First-principles data

When argutite (GeO2) (-1% biaxial strain in the (001) plane) is calculated with GW (G0W0 from PBEsol), the computed E_gap is 3.81 eV. In the lab, unstrained GeO2 (rutile, P42/mnm) shows a band gap of 4.68 eV.

When monoclinic ordered Ge0.5Si0.5SSe [C2, No. 5] (+0.5% uniaxial strain along [001]) is calculated with mBJ, the computed E_gap is 2.30 eV.

We ran HSE06 hybrid DFT on rhombohedral HfZnO3 [R32, No. 155] (+2.25% uniaxial strain along [0001], other dimensions held) and found that its computed E_gap is 5.11 eV.

We ran HSE06 hybrid DFT on cubic ZrSe [Fm-3m, No. 225] (on the lattice of TbSe) and found that its computed E_gap is 0.00 eV.

When orthorhombic MgCl2 [Pnnm, No. 58] is calculated with vdW-DF-C09, the computed E_gap is 4.86 eV. Experimentally, MgCl2 (R-3m) has a band gap of 9.2 eV.

We ran HSE06@PBE on YLuAl2O6 [P-3m1] (+2.4% uniaxial strain along [0001]) and found that its computed E_gap is 5.41 eV.

We ran HSE06 hybrid DFT on a 2D slab of ordered GaSe0.5S0.5 (+2% uniaxial strain along a shortest lattice vector, other dimensions held) and found that its computed E_gap is 2.71 eV.

When a 2D slab of TiS2 (on the lattice of TiSe2) is calculated with HSE03, the computed E_gap is 0.85 eV.

When FeC2N2S2 [P-1] (-0.8% biaxial strain in the (001) plane) is calculated with rVV10, the computed E_gap is 0.36 eV. As measured, unstrained FeC2N2S2 (C2/m) has a band gap of 3.2 eV (powder, diffuse reflectance).

When hexagonal IrCu [P-6m2, No. 187] is calculated with DFT (PBEsol), the computed E_gap is 0.00 eV.

We ran HSE06 hybrid DFT on tetragonal KLaScTaO6 [P4mm, No. 99] and found that its computed E_gap is 3.39 eV.

When cubic Na3AsS4 [I-43m, No. 217] (on the lattice of Na3PS4) is calculated with PBEsol+D3, the computed E_gap is 1.26 eV.

When cubic ordered Si0.375Ge0.625 [P-43m, No. 215] (+1% biaxial strain in the (001) plane, other dimensions held) is calculated with GLLB-SC, the computed E_gap is 0.33 eV.

We ran DFT (PBE) on bcc Mo (+1.2% uniaxial strain along [111]) and found that its computed E_gap is 0.00 eV. When unstrained Mo (Im-3m) is measured, the band gap is 0 eV (a metal, no gap).

When monoclinic ordered Sn0.5Ge0.5Se0.5Te0.5 [Pm, No. 6] (+3.6% shear strain between [100] and [010]) is calculated with HSE06@PBE, the computed E_gap is 0.82 eV.

When tetragonal TiO2 [P42/mnm, No. 136] (on the lattice of SnO2) is calculated with revTPSS, the computed E_gap is 1.59 eV. When unstrained TiO2 (rutile, P42/mnm) is measured, the band gap is 3.02 eV.

We ran AM05 on rhombohedral GeSi6C7 [R3m, No. 160] and found that its computed E_gap is 1.61 eV.

When SiGe [P3m1] (+1.5% uniaxial strain along [0001], other dimensions held) is calculated with SCAN, the computed E_gap is 0.38 eV. In the lab, Si0.5Ge0.5 (alloy, amorphous) shows an optical gap of 1.43 eV (film, hydrogenated a-Si,Ge:H, about 50 at.% Ge, magnetron sputtered, Tauc plot).

We ran DFT (PBE) on ScGaP [P-62m] and found that its computed E_gap is 0.00 eV.

We ran DFT (PBE) on tetragonal ZrCuSi2 [P4/nmm, No. 129] and found that its computed E_gap is 0.00 eV.

When monoclinic HgIn2As2Br2 [C2, No. 5] is calculated with DFT (PBE), the computed E_gap is 1.25 eV.

We ran DFT (PBE) on rhombohedral CuAl4 [R-3m, No. 166] and found that its computed E_gap is 0.00 eV.

When orthorhombic ordered AuGa0.5Al1.5 [Pmmm, No. 47] is calculated with PW91, the computed E_gap is 0.00 eV.

We ran GW (G0W0 from PBE) on monoclinic Y2GeSiO7 [Cm, No. 8] (+3% uniaxial strain along [001]) and found that its computed E_gap is 6.67 eV.

We ran HSE06@PBE on orthorhombic BPO4 [I222, No. 23] (-1.5% uniaxial strain along [100]) and found that its computed E_gap is 8.14 eV.

We ran HSE06@PBE on monoclinic ordered Cd0.25Zn0.75O [Cm, No. 8] (+1.5% biaxial strain in the (001) plane) and found that its computed E_gap is 1.85 eV. In experiments on Cd0.25Zn0.75O (alloy, P63mc), the band gap is 2.46 eV (film, near-band-edge luminescence).

When rhombohedral CuAuTe2 [R-3m, No. 166] is calculated with WC, the computed E_gap is 0.00 eV.

When alpha-NaS [P-62m] (+2% uniaxial strain along [11-20]) is calculated with DFT (PBE), the computed E_gap is 0.80 eV.

When a sheet of TeMoO6 is calculated with HSE06 hybrid DFT, the computed E_gap is 0.00 eV.

When orthorhombic HfMo [Cmmm, No. 65] is calculated with DFT (PBE), the computed E_gap is 0.00 eV.

When FeSi-type RuSi [P213] (+2% biaxial strain in the (001) plane) is calculated with GW (G0W0 from PBE) (remark: doubtful: the step to a band edge, which was taken from another method's bands, may not hold here), the computed E_gap is 0.23 eV. In the lab, unstrained RuSi (P213) shows a band gap of 0.31 eV (activated resistivity).

When La2NiSiS6 [P4/mmm] is calculated with PW91, the computed E_gap is 0.00 eV.